First-principles data

When RuNi₂Al₃ (P4/mmm) is calculated with DFT-PBEsol (remark: without LO-TO splitting), the top zone-centre optical mode is 379 cm⁻¹. We ran PET-OMAD-S+D3(BJ) (machine-learned potential) on AlInV₂O₈ (C2/m) and found that its bulk elastic modulus is 94 GPa. When Ga₂AlNAs₂ (Cm) is calculated with DFT-HSE06, the computed Eg is 0.00 eV. When CsKCdO2 (C2/m) is calculated with DFT-PBEsol, the electron effective mass is 0.38 m₀. We ran MEAM (force field) on 2H-AlN ((112̄0) plane strained biaxially by -0.8%) and found that its atomic volume is 10.4 Å³/atom. Experimentally, unstrained AlN (P63mc) has a volume of 10.43 Å³/atom (diffraction). When FeAuF₆ (R3̄) ((101̄0) plane strained biaxially by -0.8%) is calculated with BLYP, the net spin moment is 0.38 Bohr magnetons per atom. We ran rSCAN on TlKF₂ (R3̄m) and found that its computed Eg is 3.87 eV. When CsTaOBrCl₃ (P1) is calculated with rVV10, the lowest ω_opt(Γ) (< 0 if imaginary) is 37.02 cm⁻¹.